First-principles data

We ran r²SCAN+rVV10 on BaSrSn2Se4 (barium strontium tin selenide) (space group P2/m) and found that its calculated least direct gap is 1.25 eV and its calculated band gap with spin-orbit coupling is 1.20 eV.
We ran DFT-HSE06 on Ca5Ge2N6 (space group C2/c) and found that its calculated least direct gap is 3.36 eV and its calculated band gap with spin-orbit coupling is 3.19 eV.
When Fr2PbCl6 (space group Fm-3m) is calculated with DFT-HSE06, the calculated least direct gap is 2.52 eV, the calculated band gap with spin-orbit coupling is 2.52 eV and the calculated least direct gap with spin-orbit coupling is 2.52 eV.
We ran DFT-HSE06 on BaGaB4O8(OH)·H2O (space group C2/c) and found that its calculated least direct gap is 7.05 eV and its calculated band gap with spin-orbit coupling is 7.03 eV.
When FeCm4OS6 (space group P63mc) is calculated with DFT-HSE06, the calculated least direct gap is 2.59 eV and the calculated band gap with spin-orbit coupling is 2.49 eV.
We ran DFT-HSE06 on Ba2Cu2TeSeF2 (space group P4mm) and found that its calculated least direct gap is 2.23 eV, its calculated band gap with spin-orbit coupling is 2.06 eV and its calculated least direct gap with spin-orbit coupling is 2.06 eV.
We ran DFT-HSE06 on CuInVO5 (copper indium vanadium oxide) (space group P21/c) and found that its calculated least direct gap is 3.48 eV.
We ran DFT-r2SCAN on Na5Tb4Si4O16F (space group I-4) (remark: 4f levels left out) and found that its calculated least direct gap is 5.67 eV.
When MgSb2O6 (space group P42/mnm) is calculated with DFT-HSE06, the calculated least direct gap is 3.20 eV, the calculated band gap with spin-orbit coupling is 3.21 eV and the calculated least direct gap with spin-orbit coupling is 3.21 eV. Experiment gives it an optical gap of 4.3 eV (powder, optical).
We ran r²SCAN+rVV10 on C14H18F2N6O6 (space group P-1) and found that its calculated least direct gap is 3.69 eV.
When RbCuWS4 (rubidium copper tungsten sulfide) (space group P21/m) is calculated with DFT-HSE06, the calculated least direct gap is 2.47 eV, the calculated band gap with spin-orbit coupling is 2.22 eV and the calculated least direct gap with spin-orbit coupling is 2.46 eV.
We ran DFT-HSE06 on PbAc2S4 (lead actinium sulfide) (space group I-42d) and found that its calculated least direct gap is 3.16 eV, its calculated band gap with spin-orbit coupling is 2.61 eV and its calculated least direct gap with spin-orbit coupling is 2.77 eV.
We ran DFT-HSE06 on K2Bi2SeS3 (space group P1) and found that its calculated least direct gap is 2.08 eV, its calculated band gap with spin-orbit coupling is 1.55 eV and its calculated least direct gap with spin-orbit coupling is 1.55 eV.
We ran DFT-HSE06 on Ba11Sb10 (barium antimonide) (space group Immm) and found that its calculated least direct gap is 0.50 eV.
When Na3Ca2PdO6 (sodium calcium palladium oxide) (space group C2/m) is calculated with DFT-HSE06, the calculated least direct gap is 0.53 eV.
When Ba2CuZnMn2F14 (space group C2/c) is calculated with DFT-HSE06, the calculated least direct gap is 3.73 eV.